First-principles data

When rhombohedral lanthanum iron oxide (space group #167) is calculated with revTPSS (remark: doubtful: it includes the strain energy of another functional's geometry), the enthalpy of formation is -2.41 eV/atom. In the lab, LaFeO3 (Pnma) shows a formation enthalpy of -1374 kJ/mol (298 K).

When Au2CdGeTe4 (space group I-4) is calculated with GAM, the enthalpy of formation is -0.12 eV/atom.

We ran AM05 on SrIrFeB2 (space group #119) (remark: doubtful: it includes the strain energy of another functional's geometry) and found that its enthalpy of formation is -0.34 eV/atom.

When CGe9Si2 (space group P3m1) is calculated with DFT-PBEsol, the enthalpy of formation is 0.25 eV/atom.

We ran r2SCAN+D3(BJ) on Zn2SnGePAs3 (space group #1) and found that its enthalpy of formation is -0.23 eV/atom.

We ran DFT (LDA) on RuNi2Al3 (space group #123) (remark: doubtful: it includes the strain energy of another functional's geometry) and found that its enthalpy of formation is -0.70 eV/atom.

When Bi2S2Te (space group #139) is calculated with r2SCAN+D3(BJ), the enthalpy of formation is -0.24 eV/atom.

When VPd (space group #51) is calculated with DFT (LDA), the enthalpy of formation is -0.21 eV/atom.

We ran DFT (r2SCAN) on InCu2PSe4 (space group #121) and found that its enthalpy of formation is -0.18 eV/atom.

We ran DFT-PBEsol on K2Mg2SbP (space group #99) (1/1 superlattice) and found that its enthalpy of formation is -0.60 eV/atom.

When RbNaTl2Si2 (space group #99) is calculated with DFT-PBEsol, the enthalpy of formation is 0.18 eV/atom.

When B2 LiTl is calculated with PET-OMAD-S (machine-learned potential), the enthalpy of formation is -0.27 eV/atom. In experiments on it, the formation enthalpy is -53.6 kJ/mol (B2).